Simulation summary

At the HSEsol level, alpha-Al₂O₃ shows an elastic constant C33 of 513 GPa, an elastic constant C44 of 157 GPa and an elastic constant C66 of 171 GPa. As measured, it has a C33 of 498 GPa (trigonal (-3m), single crystal), a C44 of 146 GPa (α (sapphire), single crystal) and a C66 of 167 GPa (trigonal, single crystal).
According to r2SCAN+D4, marcasite-type OsP₂ has an energy of formation of -0.64 eV/atom. Experimentally, OsP2 (Pnnm) has a formation enthalpy of -33 kcal/mol (298 K).
According to r2SCAN+D4, CoF₂ in #136 has an elastic constant C33 of 212 GPa, an elastic constant C44 of 37.5 GPa and an elastic constant C66 of 93.4 GPa.
At the r2SCAN level, hcp Sc shows a bulk modulus of 57 GPa. Experiment gives Sc (P63/mmc) a bulk modulus of 56.6 GPa (CRC Handbook value).
At the CAM-B3LYP level, Hg₇InS₆Cl₅ in #2 (cell and ions relaxed in r2SCAN+rVV10) shows a theoretical band gap of 5.16 eV. Experimentally, Hg7InS6Cl5 (triclinic) has a band gap of 2.54 eV.
According to HSE06, Reuss's bound, as under hydrostatic pressure, rhodochrosite (MnCO3) in R-3c has a bulk modulus of 102 GPa. Measurements on it find a bulk modulus of 107 GPa (calcite structure, powder, 300 K, high-pressure energy-dispersive XRD).
At the OFR2 level, Fe₂MnGa in #225 shows a lattice constant a of 5.617 Å.
According to vdW-DF2, SrIn₂As₂ in #194 has a bulk modulus of 33 GPa.
At the r2SCAN level, sellaite (MgF₂) shows an electronic permittivity of 1.95. Experimentally, it has an electronic permittivity of 1.9 (rutile).
At the r2SCAN+rVV10 level, fayalite (Fe₂SiO₄) shows a lattice constant a of 10.335 Å, a lattice constant b of 6.041 Å and a lattice constant c of 4.813 Å. In the lab, it shows a = 10.47, b = 6.086, c = 4.818 Å (296 K, diffraction, on the paper's own axes).
According to revPBE, A15 V₃Sn in #223 has an energy of formation of -0.05 eV/atom. Measurements on V3Sn (Pm-3n) find a formation enthalpy of -66.9 kJ/mol (cubic, 298 K).
According to revPBE+D3, zinc-blende CdTe in F-43m has an elastic constant C33 of 49.3 GPa, an elastic constant C44 of 16.7 GPa and an elastic constant C66 of 16.7 GPa. Measurements on it find a C44 of 19.9 GPa (cubic, single crystal).
According to BEEF-vdW, Pd in Fm-3m has a net moment of 0.39 μB/atom.
According to BEEF-vdW, TbPO₄ in #141 (remark: 4f levels left out) has a theoretical band gap of 6.03 eV.
At the revTPSS level, KV4O10 in Cmcm shows a volume of 13.5 Å³/atom. Measurements on it find a volume of 13.26 Å³/atom (diffraction).
According to OFR2, Heusler Ru₂HfSn has a lattice constant a of 6.376 Å.